Computed values

Within WC, BeZnS2 in Pmc21, No. 26 (remark: doubtful: it includes the strain energy of another functional's geometry) is found to have a relative total energy (I-42d phase taken as zero) of 12.53 meV/atom. Within LDA, PbSe2 in I4/mcm, No. 140 (+0.75% isotropic strain within the (001) plane) is found to have a calculated energy band gap of 0.00 eV. Within LAK, Si in Ia-3, No. 206 (-0.5% isotropic strain within the (111) plane) is found to have an atomic volume of 18.5 Å³ per atom. When unstrained Si (Ia-3) is measured, the volume is 18.26 Å³/atom (diffraction). Na2HOCl in P21/m, No. 11 was studied in r2SCAN+D4, where its atomic volume equals 14.9 Å³ per atom. Within rigid-ion Morse (force field), Al2Si2O7 in C2/m, No. 12 (remark: doubtful: it relaxed to a cell whose proportions differ from the given one's by over 8%) is found to have an atomic volume of 10.0 Å³ per atom. SiSe2 in P42/mnm was studied in rev-vdW-DF2, where its atomic volume equals 21.6 Å³ per atom. In experiments on SiSe2 (Ibam), the volume is 28.25 Å³/atom (diffraction). Within r²SCAN, brannerite-type CuV2O6 in C2/m, No. 12 is found to have a ΔHf of -2.12 eV/atom. Within HSE06, Ca3Sn2PbTe6 in C2/m, No. 12 is found to have a mean nearest-neighbour (NN) distance of tin for a coordination number of 6 of 3.187 Å and a mean nearest-neighbour (NN) distance of lead for a coordination number of 6 of 3.231 Å. Within LDA, CsCdAs in C2/m, No. 12 is found to have an average electron effective mass of 0.14 m0. Within SevenNet-l3i5 (machine-learned potential), CaPtNiGa2 in I-4m2 (remark: doubtful: it relaxed to a cell whose proportions differ from the given one's by over 8%) is found to have a min. optical phonon freq. at Γ (imag. as negative) of 59.35 cm⁻¹. SnGe3 in P-4m2 (-0.5% biaxial strain in the (001) plane) was studied in HSE06, where its N(E) within ~0.2 eV of EF equals 0.010 states/eV per atom. Within PET-OMat-S (machine-learned potential), InGaSc4N6 in Cm (remark: without LO-TO splitting) is found to have a maximum zone-center phonon frequency (no LO-TO splitting) of 658 cm⁻¹. Au2SbAsS4 in P1, No. 1 was studied in PBEsol+D3(BJ), where its calculated lowest direct bandgap equals 1.537 eV. Within HSE06, Ca3Hg2Ga in P4/mmm is found to have a N(E) within ~0.2 eV of EF of 0.443 states/eV per atom. Within HSE06, W3Cu in Immm, No. 71 is found to have a calculated energy band gap of 0.00 eV. LaAgMoWO8 in I-4, No. 82 was studied in PBEsol, where its elastic stiffness coefficient c44 equals 15.73 GPa, its highest phonon frequency at q = 0 for the cell used in the calculation equals 906.8 cm⁻¹, its ΔH_mix relative to LaAgMo2O8 (I-4) and LaAgW2O8 (I-4) equals -1.213 meV/atom, its Poisson's ratio (Hill) equals 0.371, its isotropic aggregate VP equals 4.087 km/s and its transverse elastic wave velocity in the polycrystal equals 1.851 km/s. Within PBEsol, B1 CaO (+1.6% isotropic strain within the (111) plane) is found to have an εs of 16.9. In experiments on unstrained CaO (NaCl type, Fm-3m), the static permittivity is 12. Within r2SCANh, FrOsF6 in R-3m, No. 166 (+1% isotropic strain within the (10-10) plane) is found to have a calculated energy band gap of 3.33 eV. NaCdIrH6 in F-43m, No. 216 (P = 5 GPa) was studied in r²SCAN, where its atomic volume equals 8.7 Å³ per atom. Within PBEsol+DMFT, Rb2MnI4 in I4/mmm (-2.25% biaxial strain in the (001) plane) is found to have a calculated energy band gap of 3.09 eV. ZnAl2S4 in P-42m was studied in MS2, where its calculated lowest direct bandgap equals 3.495 eV. Within MACE-MPA-0 (machine-learned potential), Ca2BiNbO6 in R-3 is found to have an elastic stiffness coefficient c44 of 52.54 GPa, a Poisson's ratio (Hill) of 0.302, an isotropic aggregate VP of 5.980 km/s, a transverse elastic wave velocity in the polycrystal of 3.186 km/s and an elastic-constant Debye temperature TD of 433.7 K. In2Ga2Al2Sb5As in P1, No. 1 was studied in HSE06, where its crystal density equals 5.142 g/cm3, its mean nearest-neighbor separation equals 2.615 Å, its lattice parameter along the a axis equals 7.578 Å, its lattice parameter b equals 7.595 Å, its lattice parameter c equals 7.600 Å and its mean nearest-neighbour (NN) distance of arsenic for a coordination number of 4 equals 2.549 Å. rock salt ScAs in Fm-3m, No. 225 was studied in PET-OMAD-S (machine-learned potential), where its atomic volume equals 19.8 Å³ per atom. As measured, it has a volume of 20.39 Å³/atom (diffraction).